Relaxed structures from a DFT study of interstitial Pt in MgF2 (P42/mnm)

They can include metastable forms and reference structures, such as a clean host or a free molecule. Learned potentials proposed many of the starting structures, and made any amorphous part.

A periodic cell (F52Mg26Pt, charge +3, net moment 1 μB), relaxed in DD-RSH-CAM with forces of up to 0.16 eV/Å left:
79
Lattice="9.2388 0 -3.0447 0 4.6194 -9.1341 4.6194 9.2388 0" pbc="T T T"
F 10.512 13.112 -10.808
F 10.195 8.469 -10.665
F 8.306 10.017 -10.65
Mg 11.555 11.274 -10.697
Mg 6.946 7.213 -10.619
F 7.988 5.375 -10.508
Mg 9.441 4.633 -9.209
F 10.606 6.161 -9.199
F 12.43 12.402 -9.172
Pt 2.316 4.624 -9.135
Mg 6.54 4.587 -9.092
F 1.368 6.291 -9.148
F 6.003 6.334 -9.128
F 3.253 7.866 -9.145
F 7.943 7.857 -9.101
Mg 4.631 9.243 -9.135
Mg 9.295 9.236 -9.089
F 6.008 10.621 -9.127
F 10.623 10.671 -9.119
F 7.89 12.202 -9.123
F 8.108 5.385 -7.842
F 3.4 5.44 -7.72
F 5.712 3.759 -7.621
Mg 6.973 7.107 -7.561
Mg 2.344 7.199 -7.552
F 10.25 8.392 -7.563
F 5.611 8.451 -7.578
F 3.707 10.012 -7.559
F 8.353 10.033 -7.558
F 12.953 10.073 -7.569
Mg 11.571 11.39 -7.551
F 1.118 3.666 -7.547
Mg 6.932 11.296 -7.512
Mg 4.627 4.596 -6.154
Mg 9.19 4.635 -6.154
F 5.98 6.095 -6.175
F 10.551 6.079 -6.155
F 3.282 3.129 -6.133
F 7.88 3.184 -6.149
F 3.299 7.827 -6.042
F 7.95 7.788 -6.026
Mg 4.677 9.201 -6.012
Mg 9.311 9.232 -6.028
F 6.004 10.622 -5.997
F 10.62 10.683 -6.033
F 3.678 5.51 -4.658
Mg 2.321 2.314 -4.569
Mg 6.93 2.476 -4.631
F 0.931 3.784 -4.603
F 5.549 3.794 -4.612
F 10.148 3.835 -4.623
F 8.251 5.475 -4.619
Mg 11.528 6.76 -4.62
Mg 6.906 6.911 -4.583
Mg 2.356 6.956 -4.553
F 12.789 10.108 -4.561
F 5.584 8.357 -4.478
F 8.331 10.083 -4.535
F 10.393 8.482 -4.34
F 3.258 3.245 -3.14
F 7.877 3.197 -3.063
Mg 9.205 4.632 -3.092
Mg 4.585 4.666 -3.125
F 5.963 6.04 -3.094
F 10.558 6.01 -3.081
F 12.498 7.533 -3.054
Mg 11.962 9.28 -3.089
F 1.361 1.5 -3.005
F 6.07 1.465 -3.01
F 7.895 7.706 -2.982
F 3.283 7.772 -2.962
Mg 9.06 9.235 -2.974
Mg 4.637 9.271 -2.98
F 3.524 0.962 -1.59
Mg 2.329 2.571 -1.625
F 5.554 3.854 -1.577
F 3.65 5.415 -1.559
Mg 6.919 6.666 -1.584
F 5.867 8.426 -1.418

A periodic cell (F52Mg26Pt, charge +2), relaxed in DD-RSH-CAM with forces of up to 0.30 eV/Å left:
79
Lattice="9.2388 0 -3.0447 0 4.6194 -9.1341 4.6194 9.2388 0" pbc="T T T"
Mg 6.953 7.115 -10.676
F 10.138 8.514 -10.672
Mg 11.545 11.389 -10.736
F 10.362 13.007 -10.675
F 8.292 10.201 -10.633
F 8.103 5.376 -10.47
Mg 6.524 4.545 -9.124
Mg 9.39 4.591 -9.119
Pt 3.517 5.249 -9.12
F 10.486 6.147 -9.058
F 1.072 6.23 -9.06
F 6.062 6.313 -9.125
F 3.331 7.281 -9.13
F 7.903 7.913 -9.133
Mg 9.238 9.338 -9.109
Mg 4.753 9.364 -9.135
F 10.652 10.703 -9.123
F 6.064 10.765 -9.121
F 12.457 12.412 -9.137
F 7.884 12.538 -9.122
F 8.097 5.38 -7.776
F 3.675 10.04 -7.659
F 0.952 3.804 -7.634
F 5.743 3.774 -7.571
Mg 11.553 6.959 -7.578
Mg 6.97 7.109 -7.574
F 5.56 8.437 -7.617
F 10.174 8.417 -7.607
F 12.917 10.065 -7.613
F 8.327 10.178 -7.595
Mg 6.951 11.562 -7.561
Mg 2.073 7.052 -7.484
Mg 11.565 11.399 -7.512
F 3.438 5.449 -7.207
F 3.265 3.169 -6.058
F 7.862 3.156 -6.069
Mg 9.169 4.637 -6.104
F 6.001 6.091 -6.137
F 10.561 6.055 -6.125
F 7.875 7.84 -6.071
F 3.17 7.852 -6.095
Mg 4.617 9.224 -6.073
Mg 9.247 9.253 -6.08
F 5.967 10.7 -6.095
Mg 4.695 4.584 -6.005
F 10.611 10.662 -6.029
Mg 2.325 2.283 -4.566
F 10.097 3.835 -4.555
F 8.241 5.522 -4.615
Mg 6.897 6.945 -4.566
Mg 11.524 6.902 -4.594
F 10.201 8.35 -4.594
F 5.531 8.352 -4.566
F 8.333 10.117 -4.571
F 12.882 10.095 -4.555
Mg 6.92 2.309 -4.53
F 5.546 3.732 -4.498
F 0.909 3.753 -4.547
F 3.694 5.516 -4.538
F 1.247 1.469 -3.107
Mg 9.14 4.724 -3.062
F 10.569 6.058 -3.091
F 7.899 7.77 -3.064
Mg 9.318 9.185 -3.106
F 6.028 1.45 -2.972
F 3.144 3.222 -3.015
F 7.86 3.239 -3.045
Mg 4.564 4.641 -3.025
F 5.968 6.074 -3.03
F 12.488 7.742 -3.041
F 3.242 7.779 -3.018
Mg 4.593 9.207 -3.036
Mg 13.753 9.227 -3.04
F 3.452 0.82 -1.904
Mg 2.037 2.383 -1.638
Mg 6.915 6.97 -1.567
F 5.538 3.818 -1.508
F 3.65 5.454 -1.453
F 5.571 8.425 -1.488

A periodic cell (F52Mg26Pt, charge +1, net moment 1 μB), relaxed in DD-RSH-CAM with forces of up to 0.25 eV/Å left:
79
Lattice="9.2388 0 -3.0447 0 4.6194 -9.1341 4.6194 9.2388 0" pbc="T T T"
Mg 11.588 11.411 -10.763
F 10.284 12.9 -10.834
Mg 7.003 7.05 -10.676
F 8.295 10.164 -10.663
F 8.289 5.513 -10.632
F 10.139 8.505 -10.648
F 7.664 3.354 -9.129
Mg 5.978 4.319 -9.123
Mg 9.291 4.697 -9.13
Pt 3.581 5.195 -9.131
F 6.242 6.145 -9.122
F 1.195 6.217 -9.106
F 10.523 6.175 -9.089
F 3.193 7.792 -9.13
F 7.889 7.923 -9.126
Mg 4.621 9.219 -9.13
Mg 9.224 9.342 -9.114
F 5.96 10.626 -9.117
F 10.639 10.765 -9.121
F 7.77 12.292 -9.116
F 0.898 3.762 -7.592
F 8.286 5.52 -7.619
Mg 7.01 7.044 -7.564
Mg 11.553 6.968 -7.595
F 5.531 8.333 -7.607
F 10.175 8.428 -7.614
F 3.712 10.09 -7.591
F 8.312 10.149 -7.581
F 12.96 10.109 -7.621
Mg 6.883 11.514 -7.583
Mg 2.166 7.083 -7.532
Mg 11.598 11.418 -7.486
F 5.666 3.669 -7.409
F 3.503 5.566 -7.149
F 3.217 3.18 -6.073
F 7.877 3.166 -6.054
Mg 9.207 4.652 -6.108
F 6.025 6.054 -6.102
F 10.614 6.061 -6.117
F 3.178 7.903 -6.064
Mg 4.647 9.202 -6.069
Mg 9.242 9.251 -6.094
F 5.98 10.651 -6.079
Mg 4.641 4.593 -5.963
F 7.856 7.855 -6.05
F 10.654 10.622 -6.02
Mg 2.297 2.311 -4.572
F 0.87 3.746 -4.605
F 10.101 3.821 -4.577
F 8.284 5.537 -4.594
Mg 6.908 6.929 -4.552
Mg 11.555 6.924 -4.604
F 10.173 8.332 -4.609
F 8.326 10.14 -4.611
F 12.92 10.115 -4.557
Mg 6.934 2.305 -4.523
F 5.533 3.708 -4.489
F 3.706 5.54 -4.503
F 5.536 8.342 -4.544
F 1.276 1.498 -3.083
F 7.863 3.246 -3.055
F 3.137 3.28 -3.063
Mg 9.182 4.698 -3.065
F 10.635 6.017 -3.105
F 12.505 7.769 -3.059
Mg 9.263 9.203 -3.146
Mg 9.196 0.013 -3.038
F 6.048 1.417 -2.996
Mg 4.587 4.628 -3.009
F 5.984 6.034 -3.032
F 3.24 7.83 -3.036
F 7.851 7.785 -3.046
Mg 4.625 9.235 -3.025
F 3.518 0.948 -1.965
Mg 2.149 2.429 -1.599
F 5.518 3.717 -1.508
F 3.681 5.49 -1.491
Mg 6.876 6.904 -1.526
F 5.558 8.393 -1.495

A periodic cell (F52Mg26Pt), relaxed in DD-RSH-CAM with forces of up to 0.17 eV/Å left:
79
Lattice="9.2388 0 -3.0447 0 4.6194 -9.1341 4.6194 9.2388 0" pbc="T T T"
F 8.365 5.499 -10.687
Mg 6.994 6.976 -10.69
F 8.303 10.085 -10.686
F 10.175 8.381 -10.622
Mg 11.489 11.51 -10.612
F 10.123 12.991 -10.616
F 10.676 6.008 -9.166
Pt 2.332 4.577 -9.128
Mg 9.206 4.598 -9.116
Mg 4.862 4.833 -9.116
F 6.202 6.108 -9.13
F 1.367 6.301 -9.131
F 3.24 7.885 -9.13
F 7.87 7.868 -9.14
Mg 4.619 9.24 -9.127
Mg 9.223 9.259 -9.118
F 5.993 10.596 -9.124
F 10.606 10.645 -9.094
F 7.92 12.107 -9.124
F 12.329 12.491 -9.088
F 5.509 3.763 -7.606
F 8.368 5.551 -7.607
Mg 11.512 6.919 -7.609
Mg 6.99 6.99 -7.572
F 10.107 8.323 -7.608
F 5.538 8.357 -7.589
F 3.694 10.13 -7.582
F 8.3 10.097 -7.561
F 12.96 10.171 -7.592
Mg 11.524 11.557 -7.59
F 4.019 5.853 -7.452
Mg 2.393 7.043 -7.543
Mg 6.843 11.441 -7.537
F 5.209 12.643 -7.455
F 3.173 3.23 -6.109
F 7.827 3.217 -6.081
Mg 9.226 4.616 -6.091
Mg 4.651 4.661 -6.064
F 6.145 6.011 -6.053
F 10.625 5.997 -6.107
F 7.857 7.862 -6.053
F 12.333 7.853 -6.113
Mg 4.614 9.236 -6.058
Mg 9.256 9.242 -6.073
F 10.654 10.644 -6.085
F 3.176 7.915 -6.009
F 6.045 10.567 -6.007
Mg 2.311 2.311 -4.56
Mg 6.954 2.306 -4.577
F 0.872 3.69 -4.562
F 5.519 3.693 -4.573
F 10.176 3.748 -4.596
F 8.374 5.535 -4.558
F 3.73 5.552 -4.564
Mg 6.967 6.94 -4.555
Mg 11.494 6.877 -4.591
F 5.51 8.311 -4.556
F 10.114 8.313 -4.554
F 12.977 10.106 -4.556
F 8.368 10.171 -4.559
F 6.15 1.374 -3.077
F 7.876 3.215 -3.076
F 3.191 3.299 -3.114
Mg 4.625 4.626 -3.062
F 6.06 5.95 -3.11
Mg 4.587 9.203 -3.057
F 1.45 1.388 -3.009
Mg 9.258 4.602 -3.048
F 10.614 5.995 -3.025
F 7.807 7.849 -3.002
F 12.286 7.762 -3.034
Mg 13.636 9.036 -3.049
Mg 9.271 9.267 -3.046
F 4.027 1.233 -1.67
F 5.216 8.021 -1.663
Mg 2.4 2.416 -1.584
Mg 6.85 6.815 -1.576
F 5.546 3.732 -1.539
F 3.702 5.506 -1.531

A periodic cell (F52Mg26Pt, charge -1, net moment 1 μB), relaxed in DD-RSH-CAM with forces of up to 0.11 eV/Å left:
79
Lattice="9.2388 0 -3.0447 0 4.6194 -9.1341 4.6194 9.2388 0" pbc="T T T"
F 8.319 5.493 -10.653
Mg 6.969 6.96 -10.682
F 8.289 10.036 -10.747
F 10.19 8.437 -10.559
Mg 11.517 11.524 -10.62
F 10.166 12.991 -10.648
Pt 2.322 4.598 -9.12
Mg 9.202 4.595 -9.116
Mg 4.823 4.747 -9.111
F 10.647 6.01 -9.14
F 6.168 6.071 -9.12
F 1.105 6.541 -9.132
F 3.232 7.886 -9.131
F 7.84 7.863 -9.133
Mg 4.62 9.239 -9.127
Mg 9.18 9.313 -9.119
F 6.007 10.591 -9.124
F 10.629 10.65 -9.092
F 8.148 11.909 -9.126
F 12.321 12.499 -9.069
F 5.538 3.759 -7.564
F 8.357 5.551 -7.605
Mg 11.508 6.941 -7.634
Mg 2.336 6.985 -7.591
Mg 6.964 6.97 -7.568
F 5.536 8.347 -7.591
F 10.1 8.336 -7.614
F 3.706 10.14 -7.591
F 12.962 10.168 -7.608
Mg 6.889 11.51 -7.581
Mg 11.525 11.552 -7.585
F 8.276 10.053 -7.509
F 4.045 5.863 -7.405
F 5.182 12.625 -7.415
F 3.198 3.233 -6.074
F 7.833 3.219 -6.08
Mg 9.233 4.636 -6.097
F 10.626 6.028 -6.12
F 12.326 7.867 -6.139
Mg 4.618 9.238 -6.075
Mg 9.25 9.223 -6.067
F 10.648 10.642 -6.086
Mg 4.646 4.663 -6.05
F 6.157 5.994 -6.026
F 7.856 7.831 -6.043
F 3.171 7.908 -6.041
F 6.058 10.579 -6.027
F 10.203 3.8 -4.651
Mg 2.311 2.31 -4.559
Mg 6.956 2.309 -4.58
F 0.871 3.698 -4.558
F 5.519 3.694 -4.558
F 8.382 5.524 -4.551
Mg 11.52 6.894 -4.595
F 5.512 8.304 -4.578
F 10.126 8.311 -4.559
F 12.944 10.103 -4.601
F 8.37 10.161 -4.561
F 3.729 5.557 -4.543
Mg 6.972 6.919 -4.531
F 6.159 1.364 -3.095
F 7.856 3.208 -3.077
F 3.181 3.283 -3.092
F 6.068 5.955 -3.079
Mg 13.673 9.121 -3.056
Mg 4.593 9.199 -3.072
F 1.426 1.385 -3.043
Mg 4.623 4.622 -3.046
Mg 9.3 4.55 -3.048
F 10.643 6 -3.032
F 7.835 7.848 -3.026
F 12.32 7.796 -3.046
Mg 9.278 9.267 -3.048
F 4.055 1.239 -1.708
F 5.197 8.007 -1.712
Mg 2.353 2.345 -1.539
F 5.536 3.72 -1.53
F 3.706 5.513 -1.528
Mg 6.906 6.872 -1.528

A periodic cell (F52Mg26Pt, charge -2), relaxed in DD-RSH-CAM with forces of up to 0.15 eV/Å left:
79
Lattice="9.2388 0 -3.0447 0 4.6194 -9.1341 4.6194 9.2388 0" pbc="T T T"
F 8.775 10.624 -10.889
F 8.235 5.615 -10.673
Mg 11.427 11.585 -10.671
F 10.146 13.077 -10.67
Mg 6.965 7.189 -10.587
F 10.093 8.463 -10.639
F 7.323 9.116 -10.066
F 12.386 12.514 -9.161
Mg 4.607 4.697 -9.149
Mg 9.114 4.762 -9.127
F 6.001 6.147 -9.118
F 10.586 6.126 -9.127
F 3.111 7.906 -9.135
Mg 4.499 9.257 -9.145
Mg 9.107 9.258 -9.145
F 10.598 10.712 -9.093
F 1.22 6.307 -9.047
F 8.162 7.452 -8.869
F 5.833 10.661 -8.92
F 8.073 12.402 -8.867
F 12.884 10.209 -7.677
F 5.583 3.89 -7.588
F 3.668 5.625 -7.626
Mg 2.233 7.033 -7.602
Mg 11.485 7.015 -7.635
F 5.463 8.352 -7.638
F 10.164 8.468 -7.601
F 8.23 10.138 -7.596
F 3.598 10.16 -7.61
Mg 11.505 11.636 -7.629
Mg 6.84 11.69 -7.611
F 0.833 3.845 -7.486
F 8.208 5.427 -7.512
Mg 6.902 6.922 -7.55
F 7.828 3.237 -6.095
F 3.175 3.315 -6.097
Mg 9.24 4.644 -6.093
Mg 4.574 4.706 -6.117
F 10.616 6.112 -6.111
F 3.164 7.897 -6.112
F 7.816 7.88 -6.108
Mg 4.575 9.313 -6.142
Mg 9.2 9.318 -6.102
F 5.966 10.739 -6.102
F 10.569 10.775 -6.135
F 5.968 6.096 -6.043
F 5.465 8.398 -4.716
F 8.18 0.977 -4.609
Mg 2.258 2.426 -4.618
Mg 6.883 2.397 -4.578
F 5.434 3.744 -4.622
F 10.156 3.797 -4.596
F 0.887 3.863 -4.628
F 3.658 5.591 -4.594
F 8.332 5.558 -4.627
Mg 11.603 7.068 -4.611
F 10.264 8.53 -4.643
F 8.336 10.301 -4.606
Mg 6.907 7.032 -4.531
F 8.101 7.953 -3.426
F 1.219 1.7 -3.187
F 10.769 6.051 -3.185
F 3.114 3.295 -3.085
F 7.853 3.323 -3.122
Mg 4.526 4.628 -3.094
Mg 9.292 4.734 -3.104
F 6.096 5.821 -3.149
F 3.168 7.907 -3.14
Mg 4.545 9.338 -3.109
Mg 9.291 9.379 -3.082
Mg 9.153 0.083 -3.032
F 6.027 1.561 -3.034
F 12.371 7.916 -2.996
F 5.232 3.653 -1.566
F 3.724 5.622 -1.584
Pt 6.293 8.624 -1.585
F 3.83 1.117 -1.535
Mg 2.214 2.297 -1.545
Mg 6.905 6.285 -1.43

A periodic cell (F52Mg26Pt, charge +1, net moment 1 μB), relaxed in HSE06 with forces of up to 0.23 eV/Å left:
79
Lattice="9.2388 0 -3.0447 0 4.6194 -9.1341 4.6194 9.2388 0" pbc="T T T"
F 10.272 12.879 -10.864
Mg 11.593 11.404 -10.777
Mg 7.003 7.047 -10.689
F 10.151 8.514 -10.662
F 8.284 10.163 -10.679
F 8.268 5.502 -10.649
Mg 9.279 4.676 -9.15
F 7.667 3.353 -9.15
Mg 5.925 4.316 -9.14
Pt 3.561 5.217 -9.134
F 1.153 6.242 -9.125
F 6.208 6.152 -9.137
F 10.503 6.174 -9.109
F 3.202 7.807 -9.147
F 7.904 7.917 -9.14
Mg 4.63 9.225 -9.148
Mg 9.227 9.35 -9.131
F 5.97 10.648 -9.135
F 10.624 10.773 -9.139
F 7.85 12.296 -9.134
F 0.92 3.766 -7.62
F 8.272 5.512 -7.637
Mg 7.008 7.042 -7.584
Mg 11.557 6.961 -7.612
Mg 2.163 7.084 -7.557
F 5.541 8.335 -7.627
F 10.191 8.418 -7.636
F 3.722 10.094 -7.605
F 12.959 10.109 -7.642
F 8.302 10.155 -7.593
Mg 6.895 11.53 -7.598
Mg 11.598 11.412 -7.51
F 5.653 3.648 -7.416
F 3.493 5.56 -7.175
F 3.232 3.184 -6.085
F 7.885 3.167 -6.077
Mg 9.208 4.646 -6.127
F 6.013 6.04 -6.128
F 10.603 6.053 -6.136
F 3.186 7.896 -6.084
F 7.866 7.851 -6.066
Mg 4.654 9.199 -6.085
Mg 9.242 9.247 -6.111
F 5.978 10.654 -6.098
Mg 4.649 4.582 -5.981
F 10.646 10.614 -6.034
Mg 2.298 2.31 -4.584
F 0.881 3.733 -4.621
F 10.115 3.837 -4.592
F 8.275 5.53 -4.615
Mg 6.907 6.923 -4.575
Mg 11.561 6.922 -4.622
F 5.551 8.338 -4.557
F 10.191 8.328 -4.632
F 8.319 10.144 -4.62
F 12.902 10.105 -4.58
Mg 6.935 2.301 -4.539
F 5.549 3.703 -4.501
F 3.7 5.537 -4.525
Mg 9.27 9.194 -3.164
Mg 9.196 0.016 -3.057
F 1.259 1.508 -3.095
F 7.876 3.238 -3.072
F 3.153 3.277 -3.072
Mg 9.181 4.698 -3.078
F 10.63 6.015 -3.128
F 3.26 7.827 -3.055
F 7.869 7.779 -3.069
F 12.522 7.768 -3.074
F 6.031 1.409 -3.005
Mg 4.592 4.623 -3.025
F 5.974 6.035 -3.049
Mg 4.631 9.236 -3.045
F 3.489 0.921 -1.968
Mg 2.147 2.432 -1.603
F 5.529 3.716 -1.525
F 3.679 5.497 -1.51
Mg 6.89 6.914 -1.547
F 5.587 8.405 -1.509

A periodic cell (F52Mg26Pt, charge -1, atomic moments summing to 0.9 μB), relaxed in r2SCAN:
79
Lattice="9.2388 0 -3.0447 0 4.6194 -9.1341 4.6194 9.2388 0" pbc="T T T"
Mg 6.879 6.881 -10.663
F 8.256 5.478 -10.642
F 10.23 8.468 -10.594
F 8.313 10.006 -10.648
Mg 11.525 11.528 -10.642
F 10.176 12.958 -10.634
Mg 9.222 4.638 -9.17
F 10.605 6.065 -9.153
F 7.846 7.813 -9.153
Mg 4.62 4.594 -9.123
F 6.076 5.985 -9.061
F 3.197 7.883 -9.119
Mg 4.617 9.237 -9.135
Mg 9.227 9.236 -9.095
F 6.047 10.588 -9.11
F 10.608 10.661 -9.109
F 12.485 12.429 -9.13
F 1.063 6.379 -8.982
F 8.169 12.105 -8.956
F 12.877 10.09 -7.665
F 0.936 3.727 -7.631
F 5.6 3.766 -7.573
F 3.667 5.519 -7.616
F 8.331 5.53 -7.621
Mg 6.952 6.935 -7.61
Mg 11.527 6.919 -7.625
Mg 2.283 6.974 -7.609
F 5.537 8.329 -7.615
F 10.148 8.324 -7.614
F 3.707 10.142 -7.613
Mg 6.942 11.519 -7.598
Mg 11.549 11.547 -7.617
F 8.257 10.018 -7.537
F 3.251 3.198 -6.093
F 7.867 3.198 -6.127
Mg 4.619 4.63 -6.101
Mg 9.253 4.618 -6.139
F 10.631 6.045 -6.082
F 5.988 6.05 -6.099
F 3.25 7.804 -6.093
F 7.873 7.793 -6.084
Mg 4.619 9.226 -6.091
Mg 9.256 9.219 -6.068
F 5.988 10.657 -6.097
F 10.611 10.667 -6.105
F 0.983 3.843 -4.656
Mg 2.295 2.339 -4.591
Mg 6.954 2.328 -4.593
F 5.532 3.714 -4.577
F 10.168 3.846 -4.587
F 8.246 5.39 -4.642
F 3.701 5.525 -4.577
Mg 6.955 6.885 -4.583
Mg 11.602 6.975 -4.572
F 5.568 8.335 -4.578
F 10.224 8.381 -4.594
F 8.304 10.131 -4.563
F 12.918 10.136 -4.6
F 1.067 1.758 -3.234
F 8.184 7.471 -3.213
Mg 9.219 0.033 -3.059
F 6.085 1.369 -3.131
F 3.194 3.264 -3.079
Mg 4.619 4.619 -3.055
Mg 9.24 4.619 -3.052
F 6.045 5.971 -3.072
F 10.642 6.029 -3.061
F 3.16 7.873 -3.132
Mg 4.613 9.265 -3.07
F 7.835 3.21 -3.038
F 12.388 7.872 -2.968
Mg 9.26 9.204 -3.044
F 4.186 1.318 -1.525
Mg 2.234 2.477 -1.53
F 5.547 3.729 -1.526
F 3.694 5.508 -1.53
Mg 7.006 6.756 -1.524
F 5.038 7.911 -1.527
Pt 6.919 9.23 -1.544
